Simulation summary

According to r2SCAN, Li2MgAg (Fm-3m) has a cell volume per atom of 17.1 Å3/atom. At the HSE06 level, NdDyBiO4Br (P4mm) shows a cell volume per atom of 18.1 Å3/atom. At the r2SCAN level, BaCaFeN2 (C2/m) shows a cell volume per atom of 19.7 Å3/atom. As measured, Ti3Ga (P63/mmc) has a volume of 16.54 Å³/atom (diffraction). At the r2SCAN level, alpha2-Ti3Ga shows a cell volume per atom of 16.2 Å3/atom. According to r2SCAN, PdAu3H (P4/nmm) has a cell volume per atom of 14.1 Å3/atom. At the r2SCAN level, Cu2MgSiSe2S2 (C2) shows a cell volume per atom of 20.2 Å3/atom. According to rev-vdW-DF2, Pt2Se3 (R-3m) has a cell volume per atom of 20.2 Å3/atom. According to r2SCAN, AcSn3 (Fm-3m) has a cell volume per atom of 30.3 Å3/atom. At the r2SCAN level, LiZrNiIn (F-43m) shows a cell volume per atom of 15.7 Å3/atom. According to r2SCAN, NaCo2As2 (I4/mmm) has a cell volume per atom of 16.9 Å3/atom. According to r2SCAN, Tl2Zn3S4 (Ibam) has a cell volume per atom of 23.0 Å3/atom. According to rev-vdW-DF2, BaMg(O2)2 (P4/mmm) has a cell volume per atom of 14.2 Å3/atom.